First-principles data

HSE06 run on Rb2Cu2STe [Amm2], neutral Rb vacancy (next to 4 Cu, 4 S and 1 Te), 36-atom cell, from the pure elements (remark: doubtful: it includes the strain energy of another functional's geometry) finished: ΔE_f = 2.93 eV
TASK run on K3DyV2O8 [P-3m1] (remark: not the ground state) finished: highest spin moment of any atom = 4.793 μB
r2SCAN run on YGe [I4₁/amd] finished: average DOS within approximately ±0.2 eV of the Fermi level = 0.661 states/eV per atom
optB88-vdW run on Zn₂CuAg [Imma] (remark: doubtful: it includes the strain energy of another functional's geometry) finished: mixing energy relative to ZnAg and ZnCu in the Fd3̄m structure = 28.17 meV/atom
PET-OMat-S (machine-learned potential) run on ZnWN₂ [P6₃/mmc], (112̄0) face, film thickness 7.2 Å finished: specific surface energy = 1.99 J/m²
r2SCAN run on Y₃Rh₈Ga [Cm], neutral vacancy on the yttrium sublattice (next to 3 Ga, 12 Rh and 1 Y), periodic cell with 36 atoms finished: average DOS within approximately ±0.4 eV of the Fermi level = 0.799 states/eV per atom
HSE06 run on YbAl₃ [Pm3̄m] finished: average DOS within approximately ±0.2 eV of the Fermi level = 0.254 states/eV per atom, mean carrier speed at the Fermi energy = 9.994 10⁵ m/s
rVV10+U run on SrCaMo₂O₈ [I4̄] finished: directionally averaged hole effective mass (harmonic mean) = 2.324 m_e
rVV10 run on PbMn2Br6 [C2/m] (remark: without LO-TO splitting) finished: highest Γ-point phonon frequency = 185 cm^-1
mBEEF run on rock-salt PuTe, (110) face, film thickness 4.3 Å (remark: doubtful: it includes the strain energy of another functional's geometry) finished: specific surface energy = 0.65 J/m²
r2SCAN run on W₅RuPt₄ [P4/mmm] finished: unit-cell parameter a = 2.733 Å, unit cell dimension c = 20.32 Å, mass density = 19.71 g/cm3, avg. NN distance r_NN = 2.725 Å, closest atom–atom distance = 2.708 Å
r²SCAN+D3(BJ) run on Al₂B₄N₅P [R3], 2D slab, layer count 2 finished: calculated band gap E_g = 1.34 eV
PBEsol+DMFT run on HfTiSi [P31m] finished: highest long-lived on-site d-electron moment in the paramagnetic (PM) phase = 0.108 μB, maximum short-time (τ = 0) d-shell moment = 1.628 μB
r2SCAN run on TiAu₂ [I4/mmm], gold-site magnesium, 1-in-18 replacement finished: unit-cell parameter a = 3.433 Å, unit cell dimension c = 8.632 Å, ⟨d⟩ from the doped site to its 10 NNs = 2.848 Å, ΔV_atom/V_atom = 0.499 %
rev-vdW-DF2 run on SrGe₂I₆ [C2/m] (remark: without LO-TO splitting) finished: highest Γ-point phonon frequency = 160 cm^-1
HSE06 run on KTl₂Br₃ [Immm], (010) face, film thickness 9.8 Å finished: specific surface energy = 0.08 J/m²
PBEsol run on NiAlNO [P4/nmm], (101) face, film thickness 12.5 Å finished: average DOS within approximately ±0.2 eV of the Fermi level = 0.423 states/eV per atom
r2SCAN run on LiFeSiO4 [Pc], Ni substituting for Li, 1 in 4 finished: calculated largest energy gap near the Fermi level = 0.680 eV, calculated gap between the highest occupied and lowest unoccupied levels = 0.680 eV
PBEsol run on wurtzite ZnS, zinc-site antimony, doped with 25% antimony finished: unit-cell parameter a = 3.735 Å, unit cell dimension c = 6.963 Å, ⟨d⟩ from the doped site to its 4 NNs = 2.769 Å, ΔV_atom/V_atom = 9.267 %
LDA run on InAl₄PAs₄ [R3m], arsenic-site germanium (site 3 of 4), 1-in-16 replacement (remark: doubtful: the moment doesn't fit the electron count, so bands are partly filled on this k-mesh) finished: calculated largest energy gap near the Fermi level = 0.752 eV, calculated gap between the highest occupied and lowest unoccupied levels = 0.000 eV
r2SCAN run on PtNi₄Cu₄ [I4/mmm], (110) face, film thickness 10.7 Å finished: electron work function = 4.86 eV
PBEsol run on Zr₆AuSn [Pm3̄], tin-site antimony, 1-in-4 replacement finished: ΔE_sub = -0.20 eV
PBEsol run on CrFeAs [P6̄2m] (remark: not the ground state) finished: average DOS within approximately ±0.4 eV of the Fermi level = 1.055 states/eV per atom, spin polarization near E_F = 22.61 %, highest spin moment of any atom = 1.864 μB; vs measured: ordered moment 1.11 μB (single crystal, for Cr, 2.5 K, single-crystal neutron diffraction)
HISS+SOC run on Li₂TeCl₆ [P3̄1m] finished: calculated band gap E_g = 3.54 eV
r2SCAN run on Hf₂NiAsP [P6₃/mmc], (101̄0) face, film thickness 13.0 Å finished: avg. NN distance r_NN = 2.441 Å, z_max − z_min of the slab's atomic positions = 11.64 Å, closest atom–atom distance = 2.103 Å
rVV10 run on In₇GaSe₅S₃ [Pm], 2D slab, 1L nanosheet (remark: doubtful) finished: electron affinity = 4.75 eV
LDA run on SnGe [Cm], neutral vacancy on the germanium sublattice (next to 1 Ge and 3 Sn), supercell of 36 atoms, under tin-rich conditions (remark: doubtful: it includes the strain energy of another functional's geometry) finished: ΔE_f = 1.80 eV
HISS run on TaMo6 [I4/mmm], (100) surface, 6.3 Å film (remark: doubtful: it includes the strain energy of another functional's geometry) finished: specific surface energy = 3.94 J/m²
r2SCAN run on Pt₃PdCoNiSi₆ [Pm] finished: E_form = -0.49 eV per atom
r2SCAN run on Hf₃RhCu₂Al₃ [P31m] finished: average DOS within approximately ±0.4 eV of the Fermi level = 0.575 states/eV per atom
PBEsol run on CaAgBi [Cmc2₁], silver-site platinum, 1-in-8 replacement finished: ΔE_sub = -0.42 eV
HSE06 run on Pt3Cu [R-3m], (11-20) surface, 4.1 Å film finished: electron work function = 5.03 eV